Simulation summary

When ZnTiO3 (R-3) is measured, the band gap is 3.1 eV. With HISS, we obtain for ecandrewsite (ZnTiO3) a theoretical widest gap near the Fermi level of 5.531 eV and a theoretical gap between filled and empty levels of 5.531 eV.
Experiment gives undoped Sr2Ta2O7 (Cmcm) a band gap of 4.6 eV. Calculations on a Br_O center (site 4 of 5) in Sr2Ta2O7 in Cmcm (1 out of 28) with r2SCAN+D3(BJ) yield a theoretical widest gap near the Fermi level of 3.512 eV and a theoretical gap between filled and empty levels of 0.000 eV.
With DD-PBE0, we obtain for Ba2CoSi2O7 in P-421m a theoretical widest gap near the Fermi level of 5.682 eV, a theoretical gap between filled and empty levels of 5.682 eV and a largest spin moment on one atom of 2.643 μB.
Calculations on a Sn_In center (site 2 of 3) in In2AlP3 in C2 (1 out of 16) with HSE06 yield a theoretical widest gap near the Fermi level of 1.976 eV and a theoretical gap between filled and empty levels of 0.000 eV.
Calculations on CdRh2O4 in I41/amd with WC yield a theoretical widest gap near the Fermi level of 0.728 eV and a theoretical gap between filled and empty levels of 0.728 eV.
With TASK, we obtain for an Au_Mg center in MgCN2 in P63/mmc (1 out of 18) a theoretical widest gap near the Fermi level of 2.560 eV and a theoretical gap between filled and empty levels of 0.573 eV.
When undoped BaMoO4 (scheelite, I41/a) is measured, the optical gap is 4.47 eV (powder, ball-milled 30 min at 850 rpm, crystallite size 27 nm, UV-Vis absorption). Calculations on a Ti_Mo center in scheelite-type BaMoO4 (1 out of 4) with PBEsol yield a theoretical widest gap near the Fermi level of 3.541 eV and a theoretical gap between filled and empty levels of 0.000 eV.
With HSE06, we obtain for Ge substituting for Sb in Al6P5Sb in C2 (1 in 4) a theoretical widest gap near the Fermi level of 1.325 eV and a theoretical gap between filled and empty levels of 0.000 eV.